formula & space group & system & method & result & expt. \\
\hline
α-mercury(I) molybdate & C2/c & +1.6% [001] uniaxial strain & r2SCAN+rVV10 & lattice parameter a 8.695 angstrom; unit cell dimension b 11.51 angstrom; unit-cell edge length c 4.974 angstrom; density 8.240 g/cc; average nearest-neighbor distance ⟨d$_{NN}$⟩ 1.913 angstrom; minimum first-shell coordination distance d$_{min}$ of O 1.748 angstrom & - \\
ordered Ge$_{0.1875}$Si$_{0.8125}$ & Cm & -0.8% equibiaxial strain in (001) & PBE & calculated band-gap energy 0.5 eV & - \\
ordered Mg$_{0.5}$Zn$_{0.5}$O & P3m1 & - & rVV10 & calculated smallest direct gap 1.273 eV & Mg0.5Zn0.5O (alloy, P63mc): band gap = 4.5 eV (film) \\
NbMn$_2$Al & Fm$\bar{3}$m & - & LDA (VWN) & mean density of states in a window of roughly ±0.2 eV centred on E$_F$ 0.821 states/eV per atom; average band velocity magnitude at E$_F$ 2.240 10⁵ m/s; spin polarization P close to the Fermi level -88.68 %; largest local magnetic moment (spin contribution) 1.132 μ_B & - \\